Simulation summary

Boltzmann equation in r2SCAN+U predicts that ZnNiO2 (P4/mmm) (temperature: 300, grain: 20) (remark: without scattering by spins) has an orientation-averaged phonon thermal conductivity at T = 300 K from r²SCAN+U Boltzmann transport calculations of 19.92 W m-1 K-1, a r2SCAN+U BTE phonon thermal conductivity κ_ph in the direction of poorest heat conduction at 300 K of 18.72 W m-1 K-1, a ratio of maximum to minimum directional lattice thermal conductivity at 300 K from the Boltzmann transport equation with r2SCAN+U of 1.10 and a r2SCAN+U direction-averaged lattice thermal conductivity κ_L for 20 nm grains at 300 K of 5.9 W m-1 K-1.
r²SCAN gives Pd5CuBe3 (I4mm) a shear modulus G of 74 GPa and a Young's modulus E of 195 GPa.
r²SCAN predicts that ordered TiNiGe0.5Si0.5 (P-4m2) has a heat of formation of -0.8 eV per atom.
r2SCAN+rVV10 predicts that praseodymium oxysulphide (P-3m1) has a heat of formation of -3.4 eV per atom. Measurements on it find a formation enthalpy of -1743 kJ/mol, or -3.612 eV/atom (powder, average of compiled experimental values).
r²SCAN predicts that BeAl2SnP4 (I-4) has a heat of formation of -0.5 eV per atom.
PBEsol, on the structure from r2SCAN+U gives CoSnTa2O8 (Cmmm) a clamped-ion dielectric permittivity within GGA-PBEsol of 6.35.
r²SCAN predicts that a (10-11)-oriented YMnCo4 surface (P-6m2) has a surface energy per unit area of 2.1 J/m^2.
PBEsol predicts that Ni3Sb (Pmmn) has a heat of formation of -0.2 eV per atom. In experiments on it, the formation enthalpy is -75.3 kJ/mol (δ).
r²SCAN gives SmNiGe3 (Cmmm) a phonon-limited resistivity at 300 K along the most conductive direction (r2SCAN) of 20.68 μΩ cm.
r²SCAN gives PdAlO2 (R-3m) (spin-orbit: if heavy) a phonon-limited resistivity at 300 K along the most conductive direction (r2SCAN, with any spin-orbit correction) of 2.74 μΩ cm, a maximum-to-minimum directional resistivity ratio from r2SCAN with any spin-orbit coupling correction of 21.78, an electrical resistivity due to phonon scattering at 77 K in the Ziman approximation, using r2SCAN with any correction for spin-orbit interaction of 0.52 μΩ cm, a phonon-limited temperature coefficient of resistivity α (300 K) of 0.423 % per K, a Drude relaxation time at 300 K (r2SCAN, with any spin-orbit correction) of 74.4 fs and a plasma frequency ω_p (r²SCAN, with any spin-orbit correction) of 4.04 eV.
r²SCAN predicts that the (10-11) surface of Sr3LaAgMn2O9 (P321) (remark: may be polar) has a surface energy per unit area of 1.2 J/m^2.
r²SCAN gives Co3Ge2 (Pnma) a hardening of the highest Raman-active phonon for 1% linear compression of 18.9 cm^-1.
r²SCAN gives TcOs2Al3Ge2 (P4/mmm) a heat of formation of -0.4 eV per atom.
r²SCAN predicts that La2Si2As2P3H (P21) has a heat of formation of -0.8 eV per atom.
PBEsol predicts that Ca2AgN (Cmcm) has a heat of formation of -0.7 eV per atom.
r²SCAN gives Ti4V4Fe14NiBeSi8 (F-43m) a B_0 of 191 GPa.
r2SCAN, at 300 K with vibrations predicts that Ni3ZnAlGe5 (Immm) has a r2SCAN volume at 300 K including vibrational effects of 14.97 Å3/atom.
r²SCAN predicts that MgZnS2 (I-42d) has a volume per atom of 21 Å3/atom.
r2SCAN+rVV10 predicts that the (001) surface of ReSeS (P-1) has a surface energy per unit area of 0.2 J/m^2.
r2SCAN, of the electrons alone, at long wavelengths gives CuSi2P3 (Cc) a birefringence of 0.138 and a refractive index n of 3.561.
r2SCAN with independent particles and HSE06's gap, at long wavelengths predicts that NaIn2GaSe3 (Pnnm) has an independent-particle birefringence Δn in the long-wavelength limit of 0.145 and a static refractive index in the independent-particle approximation of 3.01.
r2SCAN+rVV10 predicts that K4BeSb2 (R-3m) (temperature: 300) has a lattice thermal conductivity along the c axis at 300 K (BTE, r2SCAN) of 1.14 W m-1 K-1.
strained cells' levels (r2SCAN, without spin-orbit coupling) predicts that ordered Rb0.5Na0.5AlBiSb3 (Pmn21) (temperature: 600, bands: hse06, carriers: electrons, doping: 19) has a conduction-band deformation potential of 2.8 eV.
Boltzmann equation in PET-MAD, on a structure that the potential relaxed and DFT didn't gives Bi2Si2O7 (P21/c) (temperature: 300) a mean lattice thermal conductivity κ_L at 300 K (BTE, machine learning potential) of 0.92 W m-1 K-1, a largest eigenvalue of the κ_l tensor at 300 K (MLIP + BTE) of 1.05 W m-1 K-1, a κ_L along the lowest-κ direction at 300 K (MLIP, BTE) of 0.83 W m-1 K-1, a ratio of largest to smallest principal lattice thermal conductivity at 300 K from the phonon Boltzmann equation with a machine-learnt potential of 1.26, a Tr(κ_L)/3 of the isotope-pure crystal at 300 K from the phonon Boltzmann equation with an ML interatomic potential of 0.92 W m-1 K-1 and a MLIP-BTE average phonon linewidth normalized by frequency at 300 K of 5.48 %.
r2SCAN with the coupling to phonons predicts that LiPrTe (I4/mmm) has a r2SCAN Sommerfeld coefficient of 3.49 mJ/(mol K²).
r²SCAN predicts that CoIrSb6 (Pn-3) has a B_0 of 99 GPa.
HSE06 gives TlHg3Cd3SnSb3Se12 (R3) a calculated E_g (direct) of 2.39 eV.
r2SCAN+rVV10 predicts that β-Ga2Se3 (Cc) has a B_0 of 38 GPa. In the lab, it shows a bulk modulus of 51 GPa (powder, high-pressure X-ray diffraction).
r2SCAN+rVV10 predicts that NbSe2I2 (C2/m) (temperature: 300) has a lattice thermal conductivity along the most conductive direction at 300 K (BTE, r2SCAN) of 4.20 W m-1 K-1, an isotopically pure average lattice thermal conductivity at 300 K (r2SCAN, BTE) of 2.67 W m-1 K-1, a four-phonon (4ph) share of scattering among the phonons responsible for heat transport at 300 K from the Peierls–Boltzmann equation in r2SCAN of 5.8 %, a r2SCAN BTE mean free path Λ_50 at 50% thermal conductivity accumulation at 300 K of 45.5 nm, a lattice contribution to the thermal conductivity along a at 300 K (Boltzmann transport, r2SCAN functional) of 3.08 W m-1 K-1 and a phonon thermal conductivity along b at 300 K from r²SCAN Boltzmann transport calculations of 4.20 W m-1 K-1.
r2SCAN+U predicts that CuFe4Au3O8 (R-3m) has a calculated band gap including spin-orbit coupling of 0.50 eV.
r2SCAN+rVV10 gives AgCl (Pm-3m) a calculated density of 6.24 g cm⁻³, a formation energy ΔE_cp relative to the most competing phases of 104 meV/atom and a cohesive energy per atom of 2.81 eV per atom. Experimentally, AgCl (Fm-3m) has a cohesive energy of 533.3 kJ/mol (298 K). Experimentally, AgCl (face centered cubic, Fm-3m) has a density of 5.56 g/cm³.
r2SCAN+U gives Zn2W3O8 (P63mc) a heat of formation of -1.9 eV per atom.